* ThSrBr6 (space group R-3), +2% biaxial strain in the (0001) plane: HSE calculated E_gap 5.48 eV
* ordered Sr0.75Ca0.25O (space group Pm-3m): DFT-LDA average volume per atom 15.5 Å^3/atom
* BeCu2SiS4 (space group I-42m): r²SCAN (remark: without LO-TO splitting) top zone-centre optical mode 569 cm^-1
* Zn4MoTi (space group F-43m): AM05 near-Fermi-level density of states (DOS, window half-width ≈ 0.2 eV) 0.479 states/eV per atom
* WRuAl (space group I4mm): PET-MAD-S 1.6 (machine-learned potential) bulk modulus 199 GPa
* In4N2PBi (space group P3m1): PET-OMat-S (machine-learned potential) (remark: doubtful: the cell is unstable against strain in DFT) C44 9.67 GPa, isotropic Poisson ratio (VRH) 0.370, polycrystalline longitudinal sound velocity 3.372 km s⁻¹, transverse wave speed c_T in a polycrystalline solid 1.530 km s⁻¹, elastic Debye temperature θ_D 180.7 K
* GaIn2AsPSb (space group Cm), +2.25% shear strain between [100] and [010]: HSE calculated E_g^dir 0.452 eV, elastic strain energy 1.143 meV/atom, shear stress 0.591 GPa
* CaSr2BN3 (space group P4/mmm): GGA-PBEsol polycrystalline shear modulus in the Voigt-Reuss-Hill approximation 26.23 GPa, VRH Young's modulus 70.58 GPa, C11 150.9 GPa, C12 40.03 GPa, C13 50.53 GPa
* LiO (space group P42/mnm): r2SCAN+D3(BJ)-ATM (remark: without LO-TO splitting) top zone-centre optical mode 880 cm^-1; vs observed: LiO (P63/mmc): highest zone-centre phonon 788 cm⁻¹ (powder, Raman)
* ε1-Cu3Ge (space group Pmmn), -1.5% uniaxial strain along [001]: vdW-DF3-opt1 near-Fermi-level density of states (DOS, window half-width ≈ 0.2 eV) 0.267 states/eV per atom, elastic strain energy 1.005 meV/atom, uniaxial stress (tension positive) -1.530 GPa
* CdHgZn2Se4 (space group Amm2): r²SCAN density ρ 6.117 g cm⁻³, average nearest-neighbor distance 2.516 angstrom, a-axis length 4.155 angstrom, b-axis length 8.300 angstrom, length of lattice vector c 11.96 angstrom, mean Se-site bond distance (CN = 4) 2.561 angstrom
* GaAlIn2Te4 (space group I-42m): GGA-PBEsol average volume per atom 28.7 Å^3/atom
* LuOsSi3 (space group I4mm): GGA-PBEsol (remark: without LO-TO splitting) top zone-centre optical mode 444 cm^-1
* Sc2Te (space group P63/mmc): GGA-PBEsol C33 137.5 GPa, C44 40.01 GPa, orientationally averaged unscreened plasma frequency 2.409 eV, basal-plane Drude plasma energy ħω_p 2.196 eV, bare c-axis plasma frequency ω_p,c 2.787 eV, directionally averaged resistivity–mean free path product 13.74 10⁻¹⁶ Ω m²
* Al5N2P2As (space group R3m): DFT-LDA average volume per atom 16.1 Å^3/atom
* CaMgSe2 (space group R3m): PET-OMat-S (machine-learned potential) bulk modulus 36 GPa